Computed values

When Sc2InN3 in P-3m1 is calculated with r²SCAN, the minimum optical phonon frequency ω_min at the Γ point (imaginary modes negative) is 124.2 1/cm, the average lattice thermal conductivity at room temperature is 14.06 W/m-K, the phonon thermal conductivity κ_ph in the plane normal to c at room temperature is 15.56 W/m-K, the phonon thermal conductivity along the c-axis at room temperature is 11.05 W/m-K and the average κ_L at room temperature (isotopically pure) is 14.08 W/m-K.

When FeCoNi2 intermetallic in P4/mmm (under biaxial strain of -2% in the (001) plane) is calculated with HISS (remark: doubtful: it relaxed to a cell whose proportions differ from the given one's by over 8%), the calculated electronic band gap is 0.00 eV.

When magnesium tin nitride in R3m is calculated with MGGAC, the calculated minimum direct band gap is 0.281 eV. As measured, MgSnN2 (alloy, Fm-3m) has a band gap of 2.3 eV.

When Cd2HgS2Te in Imm2 (under biaxial strain of +1.5% in the (010) plane) is calculated with HSE06, the maximum distance from Hg to its first-shell neighbors is 2.807 Å and the strain component in the direction normal to (010) is -1.332 %.

When Ga2AlBN4 in P-42m (shear strain of +2.25% between the [100] and [001] directions) is calculated with SCAN+rVV10, the E_strain is 3.189 meV atom⁻¹ and the shear stress σ_s is 4.461 GPa.

We ran CHGNet 0.3.0+D3(BJ) (machine-learned potential) on ordered In0.25Ga0.75P0.75As0.25 in R3m (under biaxial strain of -1.5% in the (0001) plane) (remark: without LO-TO splitting) and found that its highest-frequency Γ mode without LO–TO splitting is 264 1/cm.

We ran r2SCAN+rVV10 on NiC2N2SeS in Cm and found that its density is 3.196 g/cm^3, its average nearest-neighbor distance ⟨d_NN⟩ is 1.432 Å, its lattice constant a is 10.51 Å, its cell parameter along the b axis is 3.689 Å, its c-axis lattice parameter is 6.097 Å and its conventional-cell β is 102.9 °.

We ran HSE06 on barium gallium niobium oxide (Ba2GaNbO6) in Fm-3m and found that its density is 6.812 g/cm^3, its average nearest-neighbor distance ⟨d_NN⟩ is 2.165 Å, its lattice constant a is 8.041 Å and its average Ba-site bond length (12 nearest neighbors) is 2.843 Å.

When strontium scandium tantalum oxide (Sr2ScTaO6) in P4/mmm is calculated with LAK (remark: doubtful), the directional harmonic mean hole mass ⟨1/m_h*⟩⁻¹ is 0.821 mₑ.

We ran r2SCAN+D3(BJ)-ATM on Cs2SeF2BrCl3 in Fmm2 and found that its formation enthalpy is -1.70 eV atom⁻¹.

We ran DD-RSH-CAM on beryllium cadmium zinc sulfide (BeCd2ZnS4) in R3m (under uniaxial strain of -2.4% in the [11-20] direction) and found that its calculated minimum direct band gap is 2.996 eV.

We ran PBEsol on titanium niobium germanide (Ti2NbGe6) in C222 and found that its Debye temperature from elastic constants is 504.1 K.

When Co4Ni intermetallic in Immm (under biaxial strain of +1.2% in the (100) plane) is calculated with MEAM (force field) (remark: without LO-TO splitting), the highest-frequency Γ mode without LO–TO splitting is 310 1/cm.

When L12 MnPt3 in Pm-3m (under biaxial strain of -1.6% in the (110) plane) is calculated with r2SCAN+rVV10, the net magnetization is 1.15 Bohr magnetons per atom. Experimentally, unstrained MnPt3 (Pm-3m) has a saturation moment per atom of 1.01 μB.

When SrRuTeO6 in P312 is calculated with HSE06, the lattice constant a is 5.219 Å, the c-axis lattice parameter is 5.382 Å, the density is 5.394 g/cm^3, the average nearest-neighbor distance ⟨d_NN⟩ is 2.005 Å, the shortest Ru–neighbor distance in the first coordination shell is 1.985 Å and the maximum distance from Ru to its first-shell neighbors is 1.985 Å.

We ran r2SCAN0 on AlRhF6 in R-3 and found that its calculated minimum direct band gap is 5.769 eV.

When KScSTe in R3m is calculated with r²SCAN, the static relative permittivity is 14.5.

When YPdZnGa2 in I-4m2 is calculated with LDA, the cell volume per atom is 17.2 A^3/atom.

We ran rVV10 on β-arsenic telluride in R-3m (under biaxial strain of +0.8% in the (0001) plane) and found that its minimum optical phonon frequency ω_min at the Γ point (imaginary modes negative) is -54.00 1/cm.

When In4Al2NSbAs4 in Pm (+0.5% uniaxial strain along [100]) is calculated with r²SCAN (remark: without LO-TO splitting), the highest-frequency Γ mode without LO–TO splitting is 492 1/cm.

We ran HSE06 on α-tungsten carbide (under uniaxial strain of +1.6% in the [0001] direction) and found that its minimum optical phonon frequency ω_min at the Γ point (imaginary modes negative) is 554.3 1/cm.

We ran PBEsol on WNi6In intermetallic in P4/mmm and found that its resistivity ρ at 300 K is 45.5 uOhm cm.

We ran r²SCAN on InGa2SbAs2 in Cm and found that its bulk elastic modulus is 60 GPa.

We ran PBEsol on Ti3MoIr2 in Cmmm (-1% biaxial strain in the (001) plane) and found that its N(E) within ~0.2 eV of E_F is 0.454 states/eV per atom, its E_strain is 3.043 meV atom⁻¹ and its average in-plane stress (tensile positive) is -3.271 GPa.